How well do first-principles methods describe RbAl(NH2)4 (P4/n)?

Highest zone-center phonon (calculated without LO-TO splitting): measured: 3400 cm⁻¹ (infrared spectroscopy) | calculated: r2SCAN+rVV10 3552 cm⁻¹
Lattice constant a: measured: 7.406 Å | calculated: DFT-PBEsol 7.146 Å
Volume: measured: 10.55 Å³/atom (diffraction) | calculated: DFT-PBEsol 9.449 Å³/atom; r2SCAN+rVV10 9.25 Å³/atom; SevenNet-l3i5+D3(BJ) (machine-learned potential) 9.74 Å³/atom
Lattice constant c: measured: 5.386 Å | calculated: DFT-PBEsol 5.181 Å